Simulation summary

With PBEsol, we obtain for ordered Hf₀.₅Ti₀.₅O₂ (P6₃, hexagonal) a compression modulus of 87 GPa. Measurements on Hf0.5Ti0.5O2 (columbite-type (alpha-PbO2), disordered cations, Pbcn) find a bulk modulus of 147 GPa (ceramic, 300 K, high-pressure x-ray diffraction).

Calculations on CoGe₃Si₃W₂ (I4mm, tetragonal) with PET-OMat-S (machine-learned potential) (remark: without LO-TO splitting) yield a highest phonon wavenumber at q = 0 (without LO–TO splitting) of 391 cm⁻¹.

Calculations on Mg₂NaZn₂ (I4/mmm, tetragonal) with LDA yield a density of states within about 0.2 eV of the Fermi energy of 0.399 states/eV per atom.

Calculations on ordered Sn₀.₂₅Si₀.₇₅O₂ (R3m, rhombohedral) (at p = 7.5 GPa) with LDA yield a cell parameter a of 5.294 Å, a c lattice constant of 27.04 Å, a calculated density of 2.512 g/cm3, a mean nearest-neighbour (NN) spacing of 1.600 Å, a shortest center-to-vertex distance in the O coordination polyhedron of 1.560 Å and a largest O–ligand distance in the first coordination shell of 1.603 Å.